AgAuCl4 (C2/c) by r²SCAN+rVV10 (remark: without LO-TO splitting) -> highest Γ-point phonon frequency 349 1/cm
C₄H₁₂BKO₁₂Sr (P1) by r²SCAN+rVV10 (remark: without LO-TO splitting) -> highest Γ-point phonon frequency 3760 1/cm
BaTeSe (Imm2) by r²SCAN+rVV10 (remark: has imaginary modes; without LO-TO splitting) -> highest Γ-point phonon frequency 153 1/cm
zirconium(IV) sulfide (Fd-3m) by DFT (r2SCAN) (remark: without LO-TO splitting) -> highest Γ-point phonon frequency 330 1/cm; vs observed: ZrS2 (1T trigonal (phase I), P-3m1): highest zone-centre phonon = 332.7 cm⁻¹ (powder, Raman scattering)
Heusler Co₂HfSn (Fm-3m) by DFT (r2SCAN) (remark: without LO-TO splitting) -> highest Γ-point phonon frequency 202 1/cm
potassium yttrium polyphosphate (P2₁) by DFT (r2SCAN) (remark: without LO-TO splitting) -> highest Γ-point phonon frequency 1336 1/cm
LiAuI₄ (P2₁/c) by r²SCAN+rVV10 (remark: without LO-TO splitting) -> highest Γ-point phonon frequency 232 1/cm
SrYCuTe₂Se (Cmcm) by r²SCAN+rVV10 (remark: without LO-TO splitting) -> highest Γ-point phonon frequency 186 1/cm
BiSbTe₂S (R3m) by r²SCAN+rVV10 (remark: without LO-TO splitting) -> highest Γ-point phonon frequency 205 1/cm
W2MoTe2Se4 (P-6m2) by r²SCAN+rVV10 (remark: without LO-TO splitting) -> highest Γ-point phonon frequency 302 1/cm
Ba₂CoTaO₆ (Immm) by r²SCAN+U (remark: has imaginary modes; without LO-TO splitting) -> highest Γ-point phonon frequency 781 1/cm
Bi12RuO20 (I23) by DFT (r2SCAN) (remark: has imaginary modes; without LO-TO splitting) -> highest Γ-point phonon frequency 648 1/cm
AsPO₄ (Pnma) by r²SCAN+rVV10 (remark: without LO-TO splitting) -> highest Γ-point phonon frequency 1261 1/cm
BaSm₂Ti₃O₁₀ (Cmcm) by DFT (r2SCAN) (remark: has imaginary modes; without LO-TO splitting) -> highest Γ-point phonon frequency 875 1/cm
LTON (I2₁2₁2₁) by DFT (r2SCAN) (remark: has imaginary modes; without LO-TO splitting) -> highest Γ-point phonon frequency 859 1/cm
Mg2SnF6 (P-31m) by DFT (r2SCAN) (remark: without LO-TO splitting) -> highest Γ-point phonon frequency 455 1/cm
V₅Sb₄ (I4/m) by DFT (r2SCAN) (remark: without LO-TO splitting) -> highest Γ-point phonon frequency 280 1/cm
Ba9Y2Si6O24 (R-3) by DFT (r2SCAN) (remark: without LO-TO splitting) -> highest Γ-point phonon frequency 1000 1/cm
Cr₄Zr₃NbF₂₄ (Pm) by r²SCAN+U (remark: has imaginary modes; without LO-TO splitting) -> highest Γ-point phonon frequency 644 1/cm
Mn₃Cr₂Ge₃O₁₂ garnet by r²SCAN+U (remark: without LO-TO splitting) -> highest Γ-point phonon frequency 845 1/cm
delafossite SmCuO₂ by DFT (r2SCAN) (remark: without LO-TO splitting) -> highest Γ-point phonon frequency 673 1/cm
lanthanum yttriate (P2₁/m) by DFT (r2SCAN) (remark: without LO-TO splitting) -> highest Γ-point phonon frequency 599 1/cm
Pb₃P₄O₁₃ (P-1) by DFT (r2SCAN) (remark: without LO-TO splitting) -> highest Γ-point phonon frequency 1210 1/cm
Ca₃Rh₂Ge₃O₁₂ garnet by DFT (r2SCAN) (remark: without LO-TO splitting) -> highest Γ-point phonon frequency 798 1/cm